Computed values

compound & space group & case & theory & result & experimental value \\
\hline
ordered Ga0.75Al0.25As0.75Sb0.25 & R3m & (0001) in-plane biaxial strain of -1.2% & N12 & energy relative to the unstrained cell 4.083 meV/atom; mean in-plane stress, positive in tension -1.893 GPa & - \\
Se & P42/mnm & under an applied pressure of 4 GPa & rev-vdW-DF2 & volume 22.2 Å³/atom & Se (P21/c) at ambient pressure: volume = 29.81 Å³/atom (299 K, diffraction) \\
Ga3Co5 & Cmmm & - & DFT-PBEsol & net moment 0.52 μB/atom & - \\
ordered Ga0.4Al0.6N & I4/mmm & - & OFR2 & volume 8.8 Å³/atom & - \\
CuZr & Pm-3m & +1.5% uniaxial strain along [111] & MEAM (force field) & volume 17.4 Å³/atom & - \\
VCo5Ga6 & Immm & +1% biaxial strain in the (010) plane & DFT (r2SCAN) & density of states within about 0.4 eV of the Fermi level 0.458 states/eV per atom; spin polarisation near the Fermi level 9.20 %; largest spin moment on one atom 1.714 μB & - \\
Fe2Cu2TeO6 & C2/m & - & DFT (r2SCAN) & energy of formation -0.90 eV/atom & - \\
SnKTe2 & I4/mcm & - & DFT-PBEsol & energy of formation -0.54 eV/atom & - \\
IrFe2Mn3Si6 & C2/m & - & SevenNet-0 (machine-learned potential) & energy of formation -0.42 eV/atom & - \\
Ta2SiC & P63/mmc & - & PET-MAD-S 1.6 (machine-learned potential) & elastic constant C44 158.1 GPa; Poisson's ratio (Hill average) 0.298; longitudinal speed of sound in a polycrystal 5.172 km/s; transverse speed of sound in a polycrystal 2.772 km/s; elastic Debye temperature 384.9 K & - \\
HfVS2Se2 & C2/m & - & r²SCAN+rVV10 & mean distance from the Hf site to its 6 nearest neighbours 2.555 Å & - \\
AlCoSc2 & P4/mmm & - & PBEsol+SOC & net moment 0.13 μB/atom & - \\